Simulation summary

Calculations on SiGe (space group No. 194) with DFT (PBE) (remark: doubtful) yield a density of states within about 0.2 eV of the Fermi level of 0.330 states/eV per atom.
Calculations on β-Fe2PO5 (space group I41/amd) (+1% uniaxial strain along [110]) with r2SCAN meta-GGA yield a largest spin moment on one atom of 3.902 μB, an energy relative to the unstrained cell of 0.648 meV/atom and a uniaxial stress, positive in tension of 1.991 GPa. Experiment gives unstrained Fe2PO5 (Pnma) an ordered moment of 4.22 μB (for Fe, the larger of two iron sites, at 12.1 K).
Calculations on RuNiSi₂ (space group No. 4) (-1% uniaxial strain along [010]) with DFT (PBEsol) yield a volume of 11.9 Å³/atom.
With rigid-ion Morse (force field), we obtain for Mn3Co2O5 (space group R-3m) (-2.25% biaxial strain in the (11-20) plane) an energy relative to the unstrained cell of 9.356 meV/atom and a mean in-plane stress, positive in tension of -6.601 GPa.